DFT results

At the MEAM (force field) level, MnFe4Ni11 (Cm) shows a volume of 11 A^3/atom.

At the DFT-PBEsol level, B3AlP2Sb2 (Amm2) shows an average DOS within approximately ±0.2 eV of the Fermi level of 0.153 states/eV per atom.

At the EAM (force field) level, TiCu (R-3m) (remark: doubtful: it relaxed to a cell whose proportions differ from the given one's by over 8%; without LO-TO splitting) shows a top zone-centre optical mode of 283 cm^-1.

At the DFT-PBEsol level, TiBiAl2O6 (P4/mmm) shows an E_form of -2.2 eV atom⁻¹.

At the DFT-PBEsol level, ordered Mg0.5Zn0.5Se (Cm) ([001] axis strained uniaxially by -1.2%) shows an electron effective mass of 0.14 m₀.

At the PBE+D3(BJ) level, Sn4C3Ge (Amm2) shows an average DOS within approximately ±0.2 eV of the Fermi level of 0.070 states/eV per atom.

At the SevenNet-0 (machine-learned potential) level, α-PbO2-type ZnF2 shows an E_form of -2.3 eV atom⁻¹. In experiments on ZnF2 (P42/mnm), the formation enthalpy is -764.4 kJ/mol (298 K, fluorine bomb calorimetry).

According to DFT (r2SCAN), CsPt2Te3 (R-3m) has a theoretical VBM–CBM gap of 0.8 eV.

At the DFT-PBEsol level, IrPtCu9Al (Imm2) (-4.5% biaxial strain parallel to (001)) shows an average DOS within approximately ±0.4 eV of the Fermi level of 0.394 states/eV per atom.

At the hybrid DFT (HSE06) level, GeSiCSn (Pmn21) (+1% uniaxial strain along [001]) shows a theoretical lowest direct bandgap of 0.869 eV.

According to PW91, Li2Co3TaO8 (R-3m) has a theoretical lowest direct bandgap of 0.957 eV.

At the DFT-PBEsol level, alpha-cristobalite-like CO2 shows an energy difference ΔE with respect to the C2 phase of 12.76 meV/atom.

At the DFT-PBEsol level, Mg6Zn2Te7Se (Imm2) shows a longest Mg–neighbour distance in the first coordination sphere of 3.124 Å.

According to MACE-MPA-0 (machine-learned potential), HfMoN2 (Pmmn) (remark: without LO-TO splitting) has a top zone-centre optical mode of 458 cm^-1.

At the PET-OMat-S (machine-learned potential) level, W3Ge2Si4 (Cm) shows a G_Hill of 143.6 GPa, a Hill-averaged Young's modulus of 347.1 GPa, a Voigt-Reuss-Hill Poisson ratio ν_VRH of 0.208, a speed of sound (longitudinal, polycrystalline) of 6.096 km/s, a polycrystalline transverse sound velocity of 3.701 km/s and a θ_D from the mean sound velocity of 502.3 K.

At the DFT-PBEsol level, Sr3ZrRhO7 (I4mm) shows a D_calc of 5.705 g/cm³, an average distance from each atom to its closest neighbor of 2.132 Å, a unit-cell edge length a of 4.020 Å, a lattice parameter c of 20.49 Å and an average of the 6 shortest interatomic distances from the Rh site of 2.001 Å.

At the DFT-PBEsol level, half-Heusler NbFeSb (remark: without LO-TO splitting) shows a top zone-centre optical mode of 274 cm^-1.

According to PBE+D3(BJ), Zn2NCl (P3m1) (-1% biaxial strain in the (0001) plane) has a volume of 16 A^3/atom.

At the DFT-PBE level, MgZn2S2Se (P3m1) (-1.5% biaxial strain parallel to (0001)) shows a theoretical VBM–CBM gap of 1.6 eV.

At the DFT (r2SCAN) level, L12 Ag3Au (remark: without LO-TO splitting) shows a top zone-centre optical mode of 160 cm^-1.

According to revPBE+D3(BJ), ZnGeN2 (R3m) (+1.5% shear strain between [11-20] and [1-100]) (remark: without LO-TO splitting) has a top zone-centre optical mode of 753 cm^-1. As measured, unstrained ZnGeN2 (Pna21) has a highest zone-centre phonon of 785.9 cm⁻¹ (single crystal, polarized micro-Raman).

According to DFT-PBE, a free-standing 2D crystal of MoSSe (remark: doubtful) has a CBM depth below vacuum of 3.5 eV.

According to DFT-PBEsol, TiSiC2 (P3m1) ([11-20] axis strained uniaxially by -2.4%) has an electron effective mass of 1.03 m₀.

At the MACE-MPA-0+D3(BJ) (machine-learned potential) level, VBrCl (Cm) (remark: doubtful) shows a volume of 23 A^3/atom.